First-principles data

ordered Sc0.25In0.75N (P4/mmm, No. 123) (-3% biaxial strain in the (001) plane) was studied in HSE03, where its calculated largest gap near E_F equals 1.137 eV and its calculated ε(lowest unoccupied) − ε(highest occupied) equals 1.137 eV. In the lab, undoped GaAs (F-43m) shows a band gap of 1.4 eV (300 K). The Pb_Ga defect in wurtzite GaAs (1/24 substitution) was studied in r²SCANh (remark: doubtful: the step to a band edge, which was taken from another method's bands, may not hold here), where its calculated largest gap near E_F equals 0.602 eV and its calculated ε(lowest unoccupied) − ε(highest occupied) equals 0.000 eV. Measurements on W0.5Mo0.5Se2 (monolayer, P63/mmc) find an optical gap of 1.57 eV (monolayer, 300 K, photoluminescence). ordered W0.5Mo0.5Se2 (P-3m1, No. 164) was studied in PBE+D3(BJ), where its calculated largest gap near E_F equals 0.746 eV and its calculated ε(lowest unoccupied) − ε(highest occupied) equals 0.746 eV. The neutral V_As defect in ordered InP0.5As0.5 (R3m, No. 160) (+3% biaxial strain in the (0001) plane (cubic {111}), 28-atom supercell) was studied in PBE, where its calculated largest gap near E_F equals 0.398 eV and its calculated ε(lowest unoccupied) − ε(highest occupied) equals 0.000 eV. The In_Ga defect in ScGaAl2O6 (R3, No. 146) (1/4 substitution) was studied in HSE06, where its calculated largest gap near E_F equals 6.095 eV and its calculated ε(lowest unoccupied) − ε(highest occupied) equals 6.095 eV. As measured, undoped ZnS0.5Te0.5 (alloy) has a band gap of 2.36 eV. Within PBEsol, the neutral Te_S defect in ordered ZnS0.5Te0.5 (P3m1, No. 156) (36 atoms per supercell) (remark: doubtful) is found to have a calculated largest gap near E_F of 0.333 eV. Within HSE06@PBE, S substituting for Se (site 1 of 2) in Cd3Se2Te (P21) (1 in 8) is found to have a calculated largest gap near E_F of 0.990 eV and a calculated ε(lowest unoccupied) − ε(highest occupied) of 0.990 eV. Within PBEsol, the O_F defect in Rb2SiF6 (Fm-3m, No. 225) (1/24 substitution) is found to have a calculated largest gap near E_F of 5.547 eV and a calculated ε(lowest unoccupied) − ε(highest occupied) of 0.000 eV. The Sn_In defect in In2GaAlO6 (P-6m2, No. 187) (1/6 substitution) was studied in LDA, where its calculated largest gap near E_F equals 1.552 eV and its calculated ε(lowest unoccupied) − ε(highest occupied) equals 0.000 eV. The Cd_Ag defect in Na3AgO (R-3m, No. 166) (1/7 substitution) was studied in PBE, where its calculated largest gap near E_F equals 0.237 eV and its calculated ε(lowest unoccupied) − ε(highest occupied) equals 0.000 eV. LaScTa2O8 (Cm, No. 8) was studied in PBEsol, where its calculated largest gap near E_F equals 3.310 eV and its calculated ε(lowest unoccupied) − ε(highest occupied) equals 3.310 eV. Experiment gives undoped Cu2O (cuprite, Pn-3m) a band gap of 2.06 eV. The neutral V_Cu defect (4-fold site) in Cu2O (R-3m, No. 166) (24 atoms per supercell) was studied in PBE+U (remark: doubtful: it relaxed to a cell whose proportions differ from the given one's by over 8%), where its calculated largest gap near E_F equals 1.260 eV and its calculated ε(lowest unoccupied) − ε(highest occupied) equals 0.000 eV. The neutral Se_As defect in a sheet of As2Se3 (30 atoms per supercell) was studied in RPBE, where its calculated largest gap near E_F equals 0.796 eV and its calculated ε(lowest unoccupied) − ε(highest occupied) equals 0.471 eV. The Al_Si defect in ZnSiO3 (R32, No. 155) (x_Al = 12.5%) was studied in PW91, where its calculated largest gap near E_F equals 3.341 eV and its calculated ε(lowest unoccupied) − ε(highest occupied) equals 0.000 eV. Experiment gives HfO2 (P21/c) a band gap of 5.8 eV (monoclinic). m-HfO2 was studied in HSE06, where its calculated largest gap near E_F equals 5.692 eV and its calculated ε(lowest unoccupied) − ε(highest occupied) equals 5.692 eV. A neutral Sc vacancy (site 1 of 2) in Sc3Al2N5 (R-3m) (40-atom cell) was studied in LDA, where its calculated largest gap near E_F equals 0.697 eV and its calculated ε(lowest unoccupied) − ε(highest occupied) equals 0.000 eV.